DFT results

Task: estimate the hybrid DFT (HSE06) result for Fe2CuAl3 in P4/mmm (remark: doubtful: a missing or small moment may come from starting with too little spin, or none).
Answer: net magnetic moment 0.00 μB/atom

Task: estimate the DFT-PBEsol result for VMoSSe3 in P3m1 (on the lattice of TaMoSSe3).
Answer: net magnetic moment 0.15 μB/atom

Q: What does DFT (r2SCAN) give for Na2CrOCl5 in Cm?
A: The net magnetic moment is 0.11 μB/atom.

Task: estimate the DFT (LDA) result for ilmenite nickel titanium trioxide in R-3 (+4.5% uniaxial strain along [1-100], other dimensions held) (remark: not the ground state).
Answer: net magnetic moment 0.40 μB/atom
When unstrained NiTiO3 (R-3) is measured, the saturation moment per atom is 0.446 μB (in a saturating field, 1.5 K, pulsed-field magnetisation).

Task: estimate the PBEsol+SOC result for B2 MnPd (remark: not the ground state).
Answer: net magnetic moment 2.20 μB/atom

Q: What does rev-vdW-DF2+SOC give for cubic Sr2IrNiO6?
A: The net magnetic moment is 0.00 μB/atom.

Q: What does HSE06+D3(BJ) give for TiAuCl6 in P-1 (on the lattice of ZrAuCl6)?
A: The net magnetic moment is 0.12 μB/atom.

Task: estimate the DFT-PBEsol result for NiZnSi in Pmmm (on the lattice of NiZnGa).
Answer: net magnetic moment 0.00 μB/atom

Task: estimate the AM05 result for PdPtNi8 in P4/m.
Answer: net magnetic moment 0.59 μB/atom

Task: estimate the DFT-PBEsol result for Co4PtNi in P6/mmm (at 12 GPa).
Answer: net magnetic moment 1.31 μB/atom

Q: What does rSCAN give for TiPdTe4 in P-3m1 (on the lattice of PtPdTe4)?
A: The net magnetic moment is 0.07 μB/atom.

Task: estimate the DFT-PBEsol result for τ-manganese aluminum.
Answer: net magnetic moment 1.14 μB/atom